Calculated properties

r2SCAN+D4 run on orthorhombic Br1 Cs1 F2 (Pnnm, #58) (remark: without LO-TO splitting) finished: ω_max(Γ) = 450 cm⁻¹
PET-OMat-S (machine-learned potential) run on orthorhombic Ca2CuO3 (dicalcium cuprate) (Immm, #71), uniaxial [100] strain of -2% (remark: without LO-TO splitting) finished: ω_max(Γ) = 622 cm⁻¹ [lab value: unstrained Ca2CuO3 (Immm): highest zone-centre phonon = 670 cm⁻¹ (powder, FTIR transmission)]
r2SCAN meta-GGA run on CdZn5Se3Te3 (P3m1) (remark: without LO-TO splitting) finished: ω_max(Γ) = 233 cm⁻¹
DFT-LDA run on wurtzite indium monoantimonide, uniaxial [0001] strain of -0.75% (remark: without LO-TO splitting) finished: ω_max(Γ) = 183 cm⁻¹ [lab value: unstrained InSb (F-43m): highest zone-centre phonon = 184.8 cm⁻¹]
r2SCAN meta-GGA run on Rb2SiF2Cl4 (C2/m) (remark: without LO-TO splitting) finished: ω_max(Γ) = 841 cm⁻¹
MACE-MPA-0 (machine-learned potential) run on rhombohedral S1 Se1 Zn2 (R3m, #160) (remark: without LO-TO splitting) finished: ω_max(Γ) = 230 cm⁻¹
r2SCAN meta-GGA run on triclinic Ag2 Bi1 Br2 I4 Tl1 (P1, #1), constrained to the Na2TlBiI4Br2 lattice (remark: without LO-TO splitting) finished: ω_max(Γ) = 148 cm⁻¹
MACE-MPA-0 (machine-learned potential) run on tetragonal Ga2 Mg1 Zn2 (I4/mmm, #139) (remark: without LO-TO splitting) finished: ω_max(Γ) = 223 cm⁻¹